As measured, ZnSe (F-43m) at ambient pressure has an electron mass of 0.13 m_e. Within PBEsol, 2H-zinc selenide (at 2 GPa) is found to have a CBM effective mass of 0.10 m₀.
Within BLYP, BPS4 (boron thiophosphate) (I-4, tetragonal) is found to have a CBM effective mass of 1.91 m₀.
CdPbS2 (P-4m2, tetragonal) was studied in LDA, where its CBM effective mass equals 0.34 m₀.
When CdS (P63mc) is measured, the electron mass is 0.21 m_e (wurtzite, 300 K). Within vdW-DF-cx, greenockite (cadmium sulphide) is found to have a CBM effective mass of 0.12 m₀.
GaAl2N3 (I4/mmm) was studied in PBE, where its CBM effective mass equals 0.45 m₀.
Li3Sb (lithium antimonide) (Fm-3m, cubic) was studied in LDA, where its CBM effective mass equals 0.37 m₀.
Within PBEsol, MgO (magnesium oxide) (at 4.5 GPa) is found to have a CBM effective mass of 0.35 m₀.
AgGaTe2 (silver gallium telluride) (I-42d, tetragonal) was studied in LDA (remark: doubtful: the gap is so narrow that the bands may be inverted), where its CBM effective mass equals 0.03 m₀.